compound  symmetry  observed  method  remark  E_f [eV atom⁻¹]
CuGePSe  #160  -  PET-OMAD-S (machine-learned potential)  -  -0.16
PtCu3Zn  #12  -  PET-MAD-S 1.6 (machine-learned potential)  -  -0.21
Hf3Ni4Ge2Si2  #71  -  r2SCAN+rVV10  -  -0.83
Fe5Ni4Ir2Ga  #1  -  HSE06  doubtful: it includes the strain energy of another functional's geometry  -0.23
Rb4IrO4  #12  -  MACE-MPA-0+D3(BJ) (machine-learned potential)  -  -1.36
Ti5Si4  #92  formation enthalpy -683 kJ/mol (mass spectrometry)  PET-MAD-S 1.6 (machine-learned potential)  -  -0.84
Sn2Pb2GeSTe4  #44  -  PBEsol  -  -0.30
Cs2MgSn  #63  -  r2SCAN  -  -0.25